Computed values

[DFT-r2SCAN] Y₅Te (P4/mmm): density of states within about 0.4 eV of the Fermi level = 1.298 states/eV per atom
[DFT-r2SCAN] IrNi (I4₁/amd), (001)-oriented surface, film 7.5 angstroms in thickness: work function = 5.4 eV
[DFT-HSE06] BaNiSi (Cmce), (001)-oriented surface, film 3.8 angstroms in thickness: calculated band gap = 1.0 eV
[PET-OMat-S (machine-learned potential)] RbAuS₂ (P4/mbm): volume = 28 Å³/atom
[DFT-PBEsol] SrCaAg₂O₄ (P-1): calculated band gap = 0.3 eV
[TM] Rb₂PdF₅ (P4/mmm), O_{F} defect (6-fold site), 1 out of 20 (remark: doubtful: it includes the strain energy of another functional's geometry): substitution energy = 2.1 eV
[DFT-HSE06] Rb2NaP (P63/mmc), (10-10) surface, 13.7 Å film: calculated smallest direct gap = 0.263 eV
[DFT-HSE06] TiWPt₂Si₄ (P4/mmm), vanadium-for-Ti substitution, 1 out of 4 (remark: doubtful): substitution energy = 0.4 eV
[PBEsol+D3(BJ)] β-indium monoselenide: calculated widest gap near the Fermi level = 0.327 eV, calculated gap between filled and empty levels = 0.327 eV [experiment: band gap = 1.34 eV (as the energy of the lowest free exciton, at 17 K, by optical absorption, on a single crystal)]
[PET-MAD-S 1.6 (machine-learned potential)] CdO (Fm-3m), Te substituting for Cd, 1 in 16: substitution energy = 2.2 eV
[HSE12] La₃Ni₄Si₂ (C2/m), (010)-oriented surface, film 4.0 angstroms in thickness: work function = 2.7 eV
[DFT-PBEsol] CoFe (Pm-3m), (110)-oriented surface, film 5.9 angstroms in thickness: surface energy = 2.6 J/m2